Calculated properties

We ran mBEEF on C40 TaGe2 in P6422 and found that its density of states N(E) averaged over approximately EF ± 0.4 eV is 0.322 states/eV per atom.

When a Sn substitutional on Ni in wolframite-type NiMoO4 in P2/c, No. 13 (1 out of 4) is calculated with r2SCAN+rVV10 (remark: not the ground state), the computed widest gap in the density of states around EF is 0.984 eV and the computed HOMO-LUMO gap is 0.000 eV. Experimentally, undoped NiMoO4 (P2/c) has a band gap of 1.7 eV (polycrystal, 295 K, optical reflectance edge).

We ran r2SCAN+rVV10 on an In substitutional on Pt in 1T-PtSe2 (1 out of 9) and found that its density of states N(E) averaged over approximately EF ± 0.4 eV is 0.211 states/eV per atom.

We ran GGA-PBEsol on a (100)-cut slab of YMnSiN (film thickness ~7 Å, plane indexed on the ordered lattice, Ni replacing the outermost Mn atoms) and found that its workfunction is 3.46 eV.

When a Sn substitutional on Sb in Zr5Ga2Sb in Fmmm, No. 69 (1 out of 4) is calculated with r²SCAN, the density of states N(E) averaged over approximately EF ± 0.4 eV is 1.073 states/eV per atom.

When neutral interstitial Li in tetragonal YOCl (calculated in a cell of 24 atoms) is calculated with r²SCAN, the computed widest gap in the density of states around EF is 4.689 eV and the computed HOMO-LUMO gap is 0.000 eV.

We ran r²SCAN on the (010) surface plane of LuWO4 in P2/c, No. 13 (t_film = 5.5 Å) and found that its γ_surf is 0.89 J/m².

When KF in P63/mmc is calculated with HSE, the volume is 19.3 A^3/atom. When KF (Fm-3m) is measured, the volume is 19.11 Å³/atom (diffraction).

We ran r²SCAN on Se substituting for S in Ag2HgGeS4 in I-42m (1 in 16) and found that its substitution energy is 0.14 eV.

When the (001) surface plane of LiTiSi2O6 pyroxene (t_film = 7.4 Å) is calculated with r²SCAN, the magnetization M is 0.10 μB per atom.

When the (100) surface of Ba2ZnBi2 in Cmc21 (9.7 Å film) is calculated with HSE (remark: doubtful: it includes the strain energy of another functional's geometry), the γ_surf is 0.57 J/m².

When the (100) surface of SrAl2Te4 in P4/nbm (12.3 Å film) is calculated with LDA, the VBM depth below vacuum is 5.60 eV.